- Co2CaS4 [Fd-3m, no. 227]: LDA ΔEf -0.88 eV per atom
- ScAlN2, (11-20) film, about 9 Å thick ({110} on the underlying cubic axes), with B for the outermost Al: PBE E_vac − E_VBM 3.66 eV
- Mo [Im-3m], (110) surface, 17.6 Å film: PBE theoretical bandgap energy 0.00 eV [measured: bulk Mo (Im-3m): band gap 0 eV (a metal, no gap)]
- L12 NbZn3 [Pm-3m], Cd substituting for Zn, 1 in 24: PBEsol lattice constant a 3.897 Å, avg. dopant–NN distance (12 neighbors) 2.801 Å, relative change in volume per atom 1.389 %